DFT results

Crystal & Symmetry & System & Functional & Remark & Result & measured \\
\hline
NaSbO$_3$ (sodium antimonate) & R-3c, no. 167 & - & DFT-r2SCAN & - & modulus of elasticity in shear 86 GPa; elastic modulus (E) 218 GPa & - \\
Bi4Ge5O14(BO3)F & Pm & - & r2SCANh & - & net magnetic moment μ 0.0 μ_B/atom & - \\
rutile-type zirconia & - & - & DFT-HSE06 & - & calculated band-gap energy 5.2 eV & ZrO2 (phase not stated): band gap 5.8 eV \\
SrAl2ThO6 & R32 & - & DFT-r2SCAN & - & net magnetic moment μ 0.0 μ_B/atom & - \\
VCrO$_3$ & Ibca, no. 73 & - & r2SCAN+U & the magnetic order is undecided & max. atomic moment 2.46 μB; spontaneous magnetization 0.69 T; min(E$_{non}$-FM) − E$_{FM}$ -1 meV per magnetic atom & - \\
Rb2CdO2 & P21/c & - & DFT-r2SCAN & - & density 4.94 g/cm³; energy relative to competing phases 38 meV atom⁻¹; cohesion energy 2.86 eV per atom & - \\
hcp Y & P63/mmc & (0001) surface & DFT-r2SCAN & - & vacuum work function 3.3 eV & Y (hcp, P63/mmc): work function 3.1 eV (polycrystal) \\
GaTlTa$_9$Te$_4$ & P4/mmm, no. 123 & - & DFT-r2SCAN & - & net magnetic moment μ 0.0 μ_B/atom & - \\
ordered Sn$_{0.1}$Si$_{0.9}$ & P2/c, no. 13 & - & DFT-r2SCAN & - & bulk modulus B$_0$ 89 GPa & - \\
Y$_2$CaSb$_2$Te & I4/mmm, no. 139 & - & r2SCAN+rVV10 & - & average volume per atom 30 A^3/atom & - \\
Pt$_2$PdTi & P4/mmm, no. 123 & - & DFT-r2SCAN & - & density 15.12 g/cm³; energy relative to competing phases 5 meV atom⁻¹; cohesion energy 5.89 eV per atom; N(E$_F$) 0.22 per eV per atom & - \\
Si9P4S12 & I-43m & - & DFT-r2SCAN & - & density 2.15 g/cm³; energy relative to competing phases 4 meV atom⁻¹; cohesion energy 4.23 eV per atom & - \\
Al4CO4 & P21 & interstitial He & DFT-r2SCAN & - & E$_b$ of one added He atom -0.45 eV; ΔV$_{rel}$(He_i) 3.0 Å³; difference in total cell magnetic moment (with minus without one interstitial He atom) 0.00 μB & - \\
chalcopyrite CuBSe$_2$ & - & - & DFT-r2SCAN & - & modulus of elasticity in shear 54 GPa; elastic modulus (E) 137 GPa & - \\
Cu2CdGeSe3S & Cm & (001) surface & HSE06, as a correction to r2SCAN+rVV10 & - & ionization energy I from DFT-HSE06 5.29 eV; electron affinity χ of the lowest-energy surface calculated with HSE06 4.24 eV & - \\
ordered Ga$_{0.4}$Al$_{0.6}$Sb & Imm2, no. 44 & - & r2SCAN+rVV10 & - & formation energy from the elements -0.2 eV per atom & - \\
Li2CuGa4 & P4/mmm & (104) surface & DFT-r2SCAN & - & surface energy per unit area 0.8 J m⁻² & - \\
Ta2MoN3 & P-62m & (22-41) surface & DFT-r2SCAN & - & surface energy per unit area 2.5 J m⁻² & - \\
triclinic Br$_{2}$Ca$_{2}$ClFILi & #2 & (001) face & r2SCAN+rVV10 & - & VBM depth below vacuum 7.2 eV & - \\
CuNi$_2$Ta & I4/mmm, no. 139 & - & DFT-r2SCAN & - & average volume per atom 12 A^3/atom & - \\
ScRhO3 & Ibca & - & HSEsol & - & formation energy from the elements -2.3 eV per atom & - \\
Y$_7$TiGeW$_7$O$_{32}$ & P1, no. 1 & - & r2SCAN+U & - & modulus of elasticity in shear 68 GPa; elastic modulus (E) 175 GPa & - \\
YSc3Se6 & R3 & - & r2SCAN+rVV10 & - & net magnetic moment μ 0.0 μ_B/atom & - \\
LiGaS$_2$ (lithium thiogallate) & Pna2$_1$, no. 33 & - & DD-RSH-CAM with spin-orbit coupling & - & calculated band-gap energy 5.1 eV & band gap 4.15 eV (orthorhombic Pna21, single crystal, optical absorption) \\
GaMn$_4$Se$_8$ & F-43m, no. 216 & - & r2SCAN+rVV10 & - & average volume per atom 22 A^3/atom & - \\
BaK$_2$O$_2$ & P-3m1, no. 164 & - & DFT-HSE06 & - & calculated band-gap energy 3.8 eV & - \\
ScZr3N & Pm-3m & - & DFT-r2SCAN & - & surface energy of the most stable facet and termination in the N-rich limit 1.45 J m⁻²; Φ (lowest-energy face, lowest-energy termination, N-rich limit) 3.27 eV & - \\
Au$_2$Ti$_3$C$_2$ & R-3m, no. 166 & - & DFT-r2SCAN & - & density 9.92 g/cm³; energy relative to competing phases -10 meV atom⁻¹; cohesion energy 5.94 eV per atom; N(E$_F$) 0.48 per eV per atom & - \\
PrPtSi & I41md & - & DFT-r2SCAN & 4f moments left out & net magnetic moment μ 0.0 μ_B/atom & - \\
WTaB$_2$ & Pmc2$_1$, no. 26 & (102) surface plane & RPBE & - & nitrogen adsorption energy calculated with the RPBE functional -1.21 eV & - \\
Nb$_3$Se$_8$Br$_4$ & Ccce, no. 68 & - & r2SCAN+rVV10 & - & net magnetic moment μ 0.0 μ_B/atom & - \\
rock-salt neodymium antimonide & - & - & r2SCAN+rVV10 & - & modulus of elasticity in shear 38 GPa; elastic modulus (E) 94 GPa & - \\